First-principles data

When rhombohedral AsLiSn [#166] is calculated with rVV10 (remark: without LO-TO splitting), the highest-frequency Γ mode without LO–TO splitting is 315 1/cm.

When unstrained HgS (P3121) is measured, the highest zone-centre phonon is 342 cm⁻¹ (Raman and infrared spectroscopy). When cinnabar (HgS) [#154] (-1.6% biaxial strain in the (11-20) plane) is calculated with r2SCAN+D3(BJ) (remark: without LO-TO splitting), the highest-frequency Γ mode without LO–TO splitting is 342 1/cm.

When CsCl-type HK [#221] is calculated with SevenNet-l3i5+D3(BJ) (machine-learned potential) (remark: without LO-TO splitting), the highest-frequency Γ mode without LO–TO splitting is 370 1/cm.

We ran HISS on Nb2Ru [I4/mcm] (on the lattice of Nb2Fe) (remark: without LO-TO splitting) and found that its highest-frequency Γ mode without LO–TO splitting is 317 1/cm.

We ran MACE-MPA-0 (machine-learned potential) on cubic CdCl6Na2Sr [#225] (remark: without LO-TO splitting) and found that its highest-frequency Γ mode without LO–TO splitting is 285 1/cm.

When tetragonal KLi2O4V [#121] is calculated with GGA-PBEsol (remark: without LO-TO splitting), the highest-frequency Γ mode without LO–TO splitting is 819 1/cm.

When cubic Gd3NSc [#221] is calculated with GGA-PBEsol (remark: without LO-TO splitting), the highest-frequency Γ mode without LO–TO splitting is 292 1/cm.

We ran GGA-PBEsol on tetragonal AlGe5Ni4Pt2 [#139] (remark: without LO-TO splitting) and found that its highest-frequency Γ mode without LO–TO splitting is 294 1/cm.